First-principles data

formula; space group; case; observed; theory; atomic volume [Å^3/atom]
ZnSnN2; R3m; -; -; SevenNet-0+D3(BJ) (machine-learned potential); 14
MnFe4Co3; Cmm2; +1.5% biaxial strain in the (001) plane; -; PBE; 12
ordered Si0.5Ge0.5; Imm2, orthorhombic; -; -; GFN1-xTB (tight binding); 23
C6GeSi5; P3m1, trigonal; -; -; CHGNet 0.3.0 (machine-learned potential); 11
C2SiTi; R3m, rhombohedral; -; -; PBEsol; 12
Rb5Br4I; P4/mmm; at 1.5 GPa; -; SevenNet-0+D3(BJ) (machine-learned potential); 38
MoNbSi4TiV; Pmm2, orthorhombic; biaxially strained by -2.4% in the (010) plane; -; PBEsol; 14
rock-salt mercury(II) telluride; Fm-3m, cubic; rock-salt (B1) input geometry; HgTe (F-43m): volume 33.50 Å³/atom (diffraction); PBEsol; 27
rock-salt TiN; Fm-3m; -; volume 9.51 Å³/atom (diffraction); PET-OMat-S (machine-learned potential); 10
NaMgGaO3 (sodium magnesium gallium oxide); C2/c, monoclinic; -; -; r2SCAN; 12
ordered Si2Ge0.5Sn0.5C; Pm, monoclinic; biaxially strained by +1.5% in the (100) plane; -; SevenNet-0 (machine-learned potential); 16
Cd3Ga2O8Si; Cm, monoclinic; -; -; SevenNet-0 (machine-learned potential); 12
CrGeTe2; Pnnm, orthorhombic; biaxially strained by +0.8% in the (001) plane; -; PBE; 26
Ni2AuCuSn4 intermetallic; P2/m, monoclinic; -; -; r2SCAN; 19
ZrWN2; P-6m2; +3% uniaxial strain along [0001]; -; revTPSS; 11
CLi2Se3; P63/mcm, hexagonal; -; -; PBE; 19
TaInS2 (tantalum indium sulfide); P63/mmc, hexagonal; -; -; PET-MAD-S 1.6 (machine-learned potential); 21
GeMoNiSi; Pmm2, orthorhombic; -; -; PET-OMat-S (machine-learned potential); 14
YGa3; Pm-3m; -; -; PBEsol; 19
ordered W0.5Mo0.5N; Pmm2, orthorhombic; -; -; PBE; 10
CaSn2AsBi; P3m1; -; -; PBEsol; 30
rhenium; P63/mmc, hexagonal; uniaxial strain ∥ [0001]: +3%; -; PET-MAD-S 1.6 (machine-learned potential); 15
GaInNSb; P3m1, trigonal; biaxially strained by +3% in the (0001) plane; -; PBE; 24
CoAgCuAl intermetallic; I-4m2, tetragonal; biaxially strained by -1% in the (001) plane; -; EAM (force field); 14
Sr3ZrTi2O9 (strontium zirconium titanium oxide); P4/mmm, tetragonal; biaxially strained by +2% in the (110) plane; -; MACE-MPA-0 (machine-learned potential); 14
Ca4PdO6 (calcium palladium oxide); R-3c, rhombohedral; biaxially strained by -3.6% in the (0001) plane; -; LAK; 12
Au2AgSn intermetallic; Amm2, orthorhombic; uniaxial strain ∥ [001]: +4.5%; -; PBEsol; 19
arsenopyrite (iron arsenide sulfide); -; biaxially strained by -2.25% in the (001) plane; unstrained FeAsS (P21/c): volume 14.62 Å³/atom (diffraction); r2SCAN; 14
rutile (titanium(IV) oxide); -; -; volume 10.38 Å³/atom (diffraction); revPBE; 11
CdI2-type vanadium(IV) telluride; -; -; VTe2 (C2/m): volume 24.47 Å³/atom (diffraction); PBE+D3(BJ); 23
TlCuI3 (thallium copper iodide); P63/mmc, hexagonal; -; -; PBE; 36
TiMo intermetallic; Cmmm, orthorhombic; -; -; r2SCAN; 16